crystal, space group, system, method, volume [Å³ per atom], experimental value
orthorhombic beryllium silicon nitride, -, -, r2SCAN, 8.3, volume = 8.36 Å³/atom (diffraction)
TaNb₃VN₅, #8, biaxially strained by -2.4% in the (001) plane, r2SCAN, 10.1, -
Pt2GeSi, Pmc21, -1% biaxial strain in the (001) plane, PBEsol, 15.4, -
Ba₂ZrTiSe₆, #25, -, PBE, 28.1, -